{"compound": "NaS2", "space_group": "I-42d", "system": "(110) surface, 10.3 Å film", "method": "DFT (PBE)", "surface formation energy [J m⁻²]": 0.23}
{"compound": "C49-TiSi2", "system": "(001) facet, 3.6-Å-thick slab", "method": "DFT (PBE)", "remark": "doubtful: it includes the strain energy of another functional's geometry", "surface formation energy [J m⁻²]": 1.73}
{"compound": "NiAs-type PtSn", "space_group": "P63/mmc", "system": "Ag substituting for Pt, 25% Ag", "method": "TPSS", "density of states N(E) averaged over approximately EF ± 0.4 eV [states/eV per atom]": 0.423}
{"compound": "CsCl-type RuSi", "space_group": "Pm-3m", "system": "(110) surface, 8.3 Å film", "method": "DFT-LDA", "workfunction [eV]": 5.32}
{"compound": "HfZrSe2Te2", "space_group": "P2/m", "system": "sheet, 1 layer", "method": "PBE+D3(BJ)", "heat of formation [eV/atom]": -0.95}
{"compound": "HfSiC2", "space_group": "P3m1", "method": "DFT-LDA", "θD^el [K]": 417.5}
{"compound": "L12 Ni3Mn", "system": "(111) facet, 8.1-Å-thick slab", "method": "DFT (PBE)", "workfunction [eV]": 4.81}
{"compound": "VSnS3Se", "space_group": "P2_1/m", "system": "two-dimensional crystal, 1-layer slab", "method": "r2SCAN+rVV10", "total magnetic moment per atom [μB/atom]": 0.17}
{"compound": "InAlP2", "space_group": "Cm", "method": "DFT (PBE)", "bulk elastic modulus [GPa]": 71}
{"compound": "AuBe5-type LuCu5", "system": "neutral copper-on-lutetium antisite, Lu-rich environment, 24 atoms per supercell", "method": "DFT (PBE)", "energy of formation [eV]": 2.45}
{"compound": "InAl2Sb3", "space_group": "Cm", "system": "neutral aluminum-on-indium antisite, supercell size: 30 atoms", "method": "DFT (PBEsol)", "computed width of the largest electronic gap close to EF [eV]": 0.859, "computed HOMO-LUMO gap [eV]": 0.859}
{"compound": "SrPd2PAs", "space_group": "P4mm", "system": "substitutional potassium impurity at the strontium site, x_K = 25%", "method": "PW91", "density of states N(E) averaged over approximately EF ± 0.4 eV [states/eV per atom]": 0.394}
{"compound": "Cd3MgSe4", "space_group": "R-3m", "system": "neutral Se vacancy (next to 6 Cd), 32-atom cell", "method": "r2SCAN meta-GGA", "density of states N(E) averaged over approximately EF ± 0.4 eV [states/eV per atom]": 0.120}
{"compound": "W2SeTe3", "space_group": "P3m1", "system": "substitutional tantalum impurity at the tungsten site (next to 3 Se and 3 Te), x_Ta = 25%", "method": "r2SCAN meta-GGA", "remark": "doubtful: the moment doesn't fit the electron count, so bands are partly filled on this k-mesh", "total spin magnetic moment of the cell [Bohr magnetons]": 0.741, "largest atomic spin magnetic moment [Bohr magnetons]": 0.435}
{"compound": "Rh3Te4", "space_group": "C2/m", "system": "(001) facet, 5.9-Å-thick slab", "method": "DFT (PBEsol)", "density of states N(E) averaged over approximately EF ± 0.2 eV [states/eV per atom]": 0.868}
{"compound": "GaAlS3", "space_group": "Cc", "system": "(010) facet, 12.8-Å-thick slab", "method": "PET-MAD-S 1.6 (machine-learned potential)", "surface formation energy [J m⁻²]": 0.57}
{"compound": "NaYS2", "space_group": "R-3m", "system": "(11-20) facet, 4.0-Å-thick slab", "method": "optB88-vdW", "computed band gap [eV]": 3.02, "experiment": "NaYS2 (R-3m): band gap = 4.01 eV (doped, band edge in photoluminescence excitation)"}
{"compound": "Ru2IrNi2Al5", "space_group": "P4mm", "system": "(110) facet, 4.2-Å-thick slab", "method": "DFT (PBEsol)", "average nearest-neighbor distance [Å]": 2.495, "distance between the top and bottom atomic planes of the slab [Å]": 2.285, "shortest interatomic contact [Å]": 2.426}
{"compound": "Ni3Cd2Sn2", "space_group": "C2/m", "system": "(001) facet, 9.8-Å-thick slab", "method": "r2SCAN meta-GGA", "density of states N(E) averaged over approximately EF ± 0.2 eV [states/eV per atom]": 0.679}
{"compound": "SnSi", "space_group": "F-43m", "method": "DFT (PBEsol)", "volume per atom [Å3/atom]": 26.9}
{"compound": "Si2CGe", "space_group": "R3m", "system": "B substituting for Si (3-fold site), 1 in 14", "method": "DFT-LDA", "density of states N(E) averaged over approximately EF ± 0.4 eV [states/eV per atom]": 0.205}
{"compound": "In5PAs3Sb", "space_group": "R3m", "system": "(11-20) facet, 6.5-Å-thick slab", "method": "DFT (PBEsol)", "average nearest-neighbor distance [Å]": 2.624, "distance between the top and bottom atomic planes of the slab [Å]": 5.262, "shortest interatomic contact [Å]": 2.517}
{"compound": "KO3Cl phase II", "system": "substitutional strontium impurity at the potassium site, 1 out of 7", "method": "DFT (PBE)", "remark": "doubtful", "total spin magnetic moment of the cell [Bohr magnetons]": 1}
{"compound": "PtSeTe", "space_group": "P3m1", "system": "(11-20) facet, 9.8-Å-thick slab", "method": "DFT-LDA", "remark": "doubtful: it includes the strain energy of another functional's geometry", "surface formation energy [J m⁻²]": 1.04}
{"compound": "BaCaSi4", "space_group": "C222_1", "method": "PET-OMAD-S (machine-learned potential)", "volume per atom [Å3/atom]": 22.9}
{"compound": "Nb5Ge3", "space_group": "Fmmm", "system": "neutral vacant germanium site (10-fold site), supercell size: 32 atoms", "method": "DFT-LDA", "mean outward relaxation of the nearest neighbours around the defect [Å]": -0.034, "largest displacement magnitude among host-lattice atoms [Å]": 0.069}
{"compound": "AgCuS", "space_group": "Cmcm", "method": "DFT (PBEsol)", "volume per atom [Å3/atom]": 17.8, "experiment": "volume = 18.00 Å³/atom (diffraction)"}
{"compound": "TaWN2", "space_group": "Imm2", "system": "neutral vacant nitrogen site (next to 2 Ta and 4 W), supercell size: 32 atoms", "method": "DFT (PBE)", "density of states N(E) averaged over approximately EF ± 0.4 eV [states/eV per atom]": 0.306}
{"compound": "Bi4TeSe", "space_group": "P-3m1", "system": "substitutional bromine impurity at the tellurium site, x_Br = 25%", "method": "r2SCAN meta-GGA", "remark": "doubtful", "density of states N(E) averaged over approximately EF ± 0.4 eV [states/eV per atom]": 0.386}
{"compound": "CoFe", "space_group": "Imma", "system": "(001) facet, 7.9-Å-thick slab", "method": "DFT (PBEsol)", "average nearest-neighbor distance [Å]": 2.388, "distance between the top and bottom atomic planes of the slab [Å]": 6.045, "shortest interatomic contact [Å]": 2.348}
{"compound": "LaYNb2O8", "space_group": "P2", "method": "MACE-MPA-0 (machine-learned potential)", "bulk elastic modulus [GPa]": 136}
{"compound": "CoPd", "space_group": "Pmmm", "system": "(110) facet, 6.4-Å-thick slab", "method": "DFT (PBEsol)", "average nearest-neighbor distance [Å]": 2.477, "distance between the top and bottom atomic planes of the slab [Å]": 4.443, "shortest interatomic contact [Å]": 2.349}